Computed values

r2SCAN+rVV10 run on NaAlSiO4 (Pna21) finished: static permittivity = 5 [experiment: NaAlSiO4 (nepheline, P63): static permittivity 6.82 (natural mineral)]
r2SCAN+rVV10 run on CuTe2I (P21/c) finished: density-of-states mass of the electrons = 1.47 mₑ, electron mass in the lightest direction = 0.72 mₑ, electron mass in the heaviest direction = 3.52 mₑ, electrons' distance to the next band at their edge = 0.55 eV, density-of-states mass of the holes = 5.30 mₑ, hole mass in the lightest direction = 1.09 mₑ
PBEsol, at 300 K with vibrations run on AgZn (Pnma) finished: volume at 300 K with vibrations by PBEsol = 15.51 Å³ per atom [experiment: AgZn (Pm-3m): volume 15.72 Å³/atom (diffraction)]
PBEsol with the coupling to phonons run on Lu2RhIr (P4/mmm) finished: Sommerfeld coefficient γ = 4.20 mJ/(mol K²)
DFT (r2SCAN) run on V2IrB2 (Immm) finished: net moment = 0.0 μB per atom
DFT (r2SCAN) run on LuZnGe (P63/mmc) finished: density = 9.13 g/cm³, energy above competing phases = -45 meV/atom, cohesive energy = 3.89 eV/atom, states at Fermi level = 0.14 per eV per atom
DFT (r2SCAN) run on LaMg2Sb2 (P-3m1) finished: calculated band gap = 0.0 eV
hybrid DFT (HSE06) run on H20Si17O7F14 (P1) finished: calculated least direct gap = 4.74 eV
DFT (r2SCAN) run on NaAl(SO4)2 (C2/m) finished: net moment = 0.0 μB per atom
DFT (r2SCAN) run on MoO3 (Pm-3m) finished: energy of formation = -2.0 eV per atom [experiment: MoO3 (orthorhombic, Pnma): formation enthalpy -745 kJ/mol (298 K)]
r2SCAN+D4 run on WS4 (Cm) finished: volume = 21 Å³ per atom
DFT (PBEsol) run on LiMgRhAs (F-43m) finished: net moment = 0.0 μB per atom
r2SCAN+rVV10 run on Mg2HgTe3 (I-4m2) finished: energy of formation = -0.7 eV per atom
DFT (r2SCAN) run on Ga (R-3m) finished: volume = 18 Å³ per atom [experiment: Ga (Cmcm): volume 18.63 Å³/atom (220 K, diffraction)]
r2SCAN+D4 run on BrCl (P4122) finished: volume = 31 Å³ per atom
DFT (r2SCAN) run on ScGaO3 (R3c) finished: volume = 11 Å³ per atom
DFT (PBE) run on Th2CN (R-3m) finished: volume = 18 Å³ per atom
DFT (r2SCAN) run on Ca2ScAsO6 (P21/c) finished: density = 4.39 g/cm³, energy above competing phases = 35 meV/atom, cohesive energy = 5.69 eV/atom
DFT (r2SCAN) run on CaAlGe (P-6m2) finished: net moment = 0.0 μB per atom
r2SCAN+rVV10 run on AgAuO3 (Cc) finished: net moment = 0.0 μB per atom
r2SCAN+rVV10 run on Na2NbWO5N (Pc) finished: energy of formation = -2.3 eV per atom
r2SCAN+rVV10 run on TlIn3I2Br2 (Pmm2) finished: hole mass in the heaviest direction = 1.88 mₑ, holes' distance to the next band at their edge = 0.22 eV, electrons' least distance to the next band, among the states near their edge = 0.60 eV, holes' least distance to the next band, among the states near their edge = 0.18 eV, mean mass of the heavier carrier = 0.37 mₑ
DFT (PBEsol) run on NaAgIn5 (P4/mmm) finished: density = 6.90 g/cm³, states at Fermi level = 0.36 per eV per atom
DFT (r2SCAN) run on CuSb2Te2I (P-3m1) finished: density = 6.08 g/cm³, energy above competing phases = 85 meV/atom, cohesive energy = 2.55 eV/atom, states at Fermi level = 0.46 per eV per atom